First-principles data

SevenNet-l3i5 (machine-learned potential) predicts that TiSc2SiO7 (Cm, monoclinic) has a formation energy of -3.22 eV/atom.
PBE+D3(BJ) predicts that GeF2 (Pnma, orthorhombic) ((010) biaxial strain, ε = +1.5%) has a V/N of 16.8 Å³ per atom. In experiments on unstrained GeF2 (P212121), the volume is 16.73 Å³/atom (diffraction).
DFT (PBE) predicts that AgCuB2H8 (P3m1, trigonal) has a calculated band-gap energy of 2.61 eV.
DFT (PBE) predicts that VMnO4 (P21/c, monoclinic) has a N(E) within ~0.4 eV of EF of 0.352 states/eV per atom, a spin polarization around the Fermi energy of 55.93 % and a maximum local spin moment of 2.736 μ_B.
r2SCAN+D3(BJ) predicts that BiSbTe3 (R3m, rhombohedral) (remark: doubtful) has a N(E) within ~0.2 eV of EF of 0.084 states/eV per atom.
MACE-MPA-0 (machine-learned potential) predicts that Mo10Ge3Si3 (Fmm2) has a bulk modulus K of 240 GPa.
PET-OMAD-S (machine-learned potential) predicts that Pd6Ge2Si (P-6, hexagonal) has a V/N of 14.5 Å³ per atom.
DFT (LDA) gives CuMg2 (Fddd, orthorhombic) (uniaxial strain ∥ [010]: -2%) a N(E) within ~0.4 eV of EF of 0.295 states/eV per atom.